BaAu₂Se₂ (No. 139) was studied in PBE+D3(BJ) (remark: doubtful), where its density of states within about 0.2 eV of the Fermi energy equals 0.046 states/eV per atom.

Cd₄As₂S (No. 156) was studied in SevenNet-0 (machine-learned potential), where its E_form equals -0.18 eV per atom.

Within PBE, TiTaSi₂ (No. 166) (+2% isotropic strain within the (0001) plane) is found to have a density of states within about 0.2 eV of the Fermi energy of 0.611 states/eV per atom, a ⟨v_F⟩ of 4.065 10⁵ m/s, a strain energy per atom of 3.530 meV/atom and a half-trace of the in-plane stress tensor (compression negative) of 1.565 GPa.

CsLaZr₂O₆ (No. 38) (uniaxial strain ε = -1% along [010]) was studied in r2SCAN, where its mean atomic volume equals 14.6 A^3/atom.

Within PBEsol, Sn2STe (P4/mmm) (remark: without LO-TO splitting) is found to have a highest Γ-point phonon frequency of 113 cm^-1.

Within PBE, TiPtSi₂ (No. 6) (uniaxial strain ε = +2% along [100]) is found to have a density of states within about 0.4 eV of the Fermi energy of 0.609 states/eV per atom.

Within PBE+D3(BJ), trigonal elemental selenium (remark: doubtful: it relaxed to a cell whose proportions differ from the given one's by over 8%) is found to have a CBM effective mass of 0.10 m0.

Within WC, GaAl3N4 (P-43m) (-2% biaxial strain in the (001) plane) is found to have a strain energy per atom of 7.830 meV/atom and a half-trace of the in-plane stress tensor (compression negative) of -5.840 GPa.

KLaZrTiO₆ (No. 82) (+3% isotropic strain within the (001) plane) was studied in r2SCAN, where its mean atomic volume equals 13.4 A^3/atom.

Within PBEsol, Li3CaGaTe4 (P-43m) is found to have an E_form of -0.71 eV per atom.

Within PBEsol, Sc₄HgPb (No. 187) is found to have a density of 7.351 g/cm3, a ⟨d_NN⟩ of 2.941 Å, a lattice parameter along the a axis of 4.989 Å, a unit cell dimension c of 6.159 Å and a mean distance d_avg of the 11 nearest atoms from the Hg site of 3.125 Å.

TiSiO₄ (titanium orthosilicate) (No. 65) (-0.75% isotropic strain within the (001) plane) was studied in PBEsol (remark: doubtful), where its orientationally averaged electronic relative permittivity ε_r,∞ equals 5.713.

SnPbHf₂O₆ (No. 38) (-1% isotropic strain within the (010) plane) was studied in r2SCAN, where its CBM effective mass equals 0.34 m0.

Within vdW-DF-cx, fcc cobalt metal is found to have a net magnetic moment μ of 1.60 Bohr magnetons per atom. As measured, Co (Fm-3m) has a saturation moment per atom of 1.7 μB (close-packed cubic).

Within r2SCAN, Sr₂IrO₄ (distrontium iridium tetroxide) (No. 139) (at 1.5 GPa) is found to have a mean atomic volume of 13.8 A^3/atom. Experiment gives Sr2IrO4 (I41/acd) at ambient pressure a volume of 13.89 Å³/atom (diffraction).

SnReSe₄ (No. 156) (at 2 GPa) was studied in rev-vdW-DF2, where its dilatation ΔV/V equals -4.768 %.

TiSiTaC3 (C222) was studied in PBE, where its density equals 6.393 g/cm3, its ⟨d_NN⟩ equals 1.973 Å, its lattice parameter along the a axis equals 4.713 Å, its b-axis lattice constant equals 13.62 Å and its unit cell dimension c equals 4.741 Å.

Within rSCAN, an atomically thin sheet of CrMoO₆ (-1% equibiaxial in-plane strain) is found to have a CBM effective mass of 1.01 m0.

Within PBE, NaBiS2 (R-3m) is found to have a calculated band gap E_g of 1.47 eV. When NaBiS2 (alloy, Fm-3m) is measured, the band gap is 1.4 eV (nanostructure, optical absorption).

Within PBEsol+D3(BJ), LaLuO₃ (lanthanum lutetium oxide) (No. 11) (remark: doubtful) is found to have a m_h* (harmonic average over directions) of 2.610 m0.

Within PBEsol, In5Sn (C2/m) (-1.5% biaxial strain in the (010) plane) is found to have a maximum distance from In to its first-shell neighbors of 3.500 Å and an out-of-plane strain ε_⊥ for the (010) orientation of 2.257 %.

Within HSE06, InGaNSb (No. 160) is found to have a calculated band gap E_g of 0.00 eV.

BaSrHfZrO6 (Pmmm) was studied in r2SCAN, where its E_form equals -3.60 eV per atom.

GeSi₂O₆ (No. 5) (uniaxial strain ε = +3% along [100]) was studied in PET-OMat-S (machine-learned potential) (remark: without LO-TO splitting), where its highest Γ-point phonon frequency equals 1093 cm^-1.